Calculated properties

[r2SCAN] La2Pd6As (space group C2/m): absolute value of eQV_zz/h at the arsenic nucleus = 19.4 MHz, As NQR frequency ν_NQR (highest line) = 9.80 MHz
[r²SCAN+U] CuSe2O5 (space group P21/c): mean net atomic charge of Cu from Bader analysis = 1.30 e, mean net atomic charge of Se from Bader analysis = 2.09 e, mean net atomic charge of O from Bader analysis = -1.09 e
[r²SCAN shifted to the HSE06 gap] Ba3Al2HfO8 (space group P-3m1): direct absorption onset at α = 1 μm⁻¹ = 5.62 eV, calculated blueshift of the absorption onset from the bandgap = 0.11 eV, direct absorption onset at α = 10 μm⁻¹ = 6.44 eV, direct optical absorption coefficient α at λ = 589 nm = 0.00 per μm, ideal solar cell efficiency for a 0.5 μm thick absorber with direct absorption only = 0.0 %
[r2SCAN] SrPdAl4 (space group Pmma) (remark: metallic, and in good metals electrons carry most of the heat): ratio of bulk to shear moduli (K/G) = 1.41, longitudinal sound velocity v_L = 5.12 km s⁻¹, speed of sound (transverse waves) = 3.09 km s⁻¹, average sound velocity = 3.42 km s⁻¹, θ_D = 374 K, minimum lattice thermal conductivity κ_min = 0.85 W m-1 K-1
[r2SCAN] BiAlO3 (space group Pnma): oxygen 2p occupation number per atom = 5.1, barycentre of the filled part of the O 2p band referenced to the valence band edge E_v = -3.08 eV
[r²SCAN+rVV10] C3H9Br2N (space group P21/c): nitrogen electric field gradient (V_zz) = -2.23 ×10²¹ V/m², EFG asymmetry parameter η at the N site = 0.92, absolute value of eQV_zz/h at the nitrogen nucleus = 1.10 MHz, N NQR frequency ν_NQR (highest line) = 1.08 MHz
[r2SCAN] Hf2Zr3Rh2 (space group C2/m): real part of the dielectric function at 633 nm = -0.74, imaginary part of the dielectric function at 633 nm = 22
[r2SCAN] LiCaPb (space group P-6m2): colour parameter L* = 76, redness (a*) = -7, yellowness (b*) = -4, C* = 8
[r²SCAN+U] NiSO4 (space group Cmcm): cell volume per atom = 10.7 Å³ per atom [measured: volume 10.68 Å³/atom (diffraction)]
[r2SCAN] Sc2ZnGa8 (space group P4/mmm): average Bader volume of Sc = 11.4 Å3, average Bader volume of Zn = 14.5 Å3, average Bader volume of Ga = 19.2 Å3
[r²SCAN+rVV10] WMo3Te2S6 (space group P-6m2): formation energy per atom = -0.74 eV per atom
[r²SCAN+rVV10] Ba2DyPaS6 (space group P21/c): splitting of the top two valence bands = 0.00 eV
[r²SCAN+rVV10] BaSr2SnSe4 (space group Imma): hole effective mass along b = 0.68 m_e, effective mass of holes in the a direction = 1.4 m_e, hole mass parallel to the c-axis = 4.2 m_e
[r²SCAN+rVV10] BaSr3I8 (space group R-3m): calculated minimum vertical gap between the valence and conduction bands = 3.93 eV, bandgap calculated with spin–orbit coupling (SOC) = 3.69 eV
[r²SCAN+rVV10] Ba2MgBiAs (space group Cmc21): mean net atomic charge of Ba from Bader analysis = 1.27 e, mean net atomic charge of Mg from Bader analysis = 1.48 e, mean net atomic charge of Bi from Bader analysis = -1.93 e, mean net atomic charge of As from Bader analysis = -2.10 e
[r2SCAN] La2PdInO6 (space group P21/c): C44 = 66.5 GPa, C55 = 52.0 GPa, C66 = 50.9 GPa, C15 = 5.6 GPa, C25 = -2.1 GPa, C35 = 9.8 GPa
[r2SCAN] Pd4Zn3In (space group R-3m): indium 5p occupation number per atom = 2.5, normalized first moment of the occupied In 5p projected density of states about E_F = -3.68 eV
[r2SCAN] K3AcOs2O9 (space group P-3m1): absolute local spin moment on Os including SOC = 0.33 μB
[HSE06] NiPuF6 (space group R-3): calculated energy band gap = 3.57 eV
[r²SCAN+rVV10 shifted to the HSE06 gap] Cs2LiScBr6 (space group R-3m): direct absorption onset at α = 1 μm⁻¹ = 4.61 eV, calculated blueshift of the absorption onset from the bandgap = 0.19 eV, direct absorption onset at α = 10 μm⁻¹ = 4.75 eV, direct optical absorption coefficient α at λ = 589 nm = 0.00 per μm, ideal solar cell efficiency for a 0.5 μm thick absorber with direct absorption only = 0.0 %
[r2SCAN] CuPS (space group Pnma): C11 = 200 GPa, C12 = 36.7 GPa, C13 = 66.2 GPa, C22 = 128 GPa, C23 = 68.9 GPa, C33 = 135 GPa
[r²SCAN+rVV10] CsPdSe (space group C2/m): unscreened plasma energy of the conduction electrons = 2.91 eV, smallest principal Drude plasma energy ħω_p = 0.18 eV, energy of the lowest-lying plasmon = 2.25 eV, width of the transparent region above the plasmon frequency = 0.66 eV, solar absorptance of an opaque sample = 69 %, T_vis of a 10 nm film = 83 %
[r2SCAN] Ba3GaGe3 (space group Imm2): Ba-5d N(E_F) per eV per Ba atom = 0.49, Ga-4s N(E_F) per eV per Ga atom = 0.045, Ga-4p N(E_F) per eV per Ga atom = 0.33, Ge-4s N(E_F) per eV per Ge atom = 0.038, Ge-4p N(E_F) per eV per Ge atom = 0.18
[HSE06] C12H8Cl2CuN4 (space group P21/c): calculated energy band gap = 3.41 eV
[r²SCAN+U] La5Ti5O17 (space group Pnnm): d_NN(Ti–O) = 1.81 Å, d_NN(La–O) = 2.42 Å
[r2SCAN] ScAl2Ge (space group I4/mmm): formation energy per atom = -0.44 eV per atom
[r²SCAN+U] CsFeF4 (space group Pmma): cesium 5p occupation number per atom = 6.0, barycentre of the filled part of the Cs 5p band referenced to the valence band edge E_v = -4.98 eV, iron 3d occupation number per atom = 5.5, barycentre of the filled part of the Fe 3d band referenced to the valence band edge E_v = -5.15 eV, fluorine 2p occupation number per atom = 5.7, barycentre of the filled part of the F 2p band referenced to the valence band edge E_v = -2.16 eV
[r2SCAN] Co3Ni2Pd2 (space group C2/m): formation energy per atom = 0.04 eV per atom
[r²SCAN+rVV10] C7H7ClCoN2O4 (space group C2/c): C11 = 44.1 GPa, C12 = 16.1 GPa, C13 = 12.5 GPa, C22 = 36.5 GPa, C23 = 27.7 GPa, C33 = 93.6 GPa
[r2SCAN] Ca3InGa (space group Cmcm) (remark: metallic, and in good metals electrons carry most of the heat): ratio of bulk to shear moduli (K/G) = 1.62, longitudinal sound velocity v_L = 4.02 km s⁻¹, speed of sound (transverse waves) = 2.34 km s⁻¹, average sound velocity = 2.60 km s⁻¹, θ_D = 250 K, minimum lattice thermal conductivity κ_min = 0.51 W m-1 K-1
[r²SCAN+U] MgV2O4 (space group P1): VB effective density of states at 300 K = 2.2e+20 cm^-3, energy separation to the next valence band of the same spin = 0.13 eV, E_VBM − E_VBM(opposite spin) = 0.14 eV
[r2SCAN] K4H3F (space group Pm-3m): d_NN(K–F) = 2.77 Å, d_NN(K–H) = 2.77 Å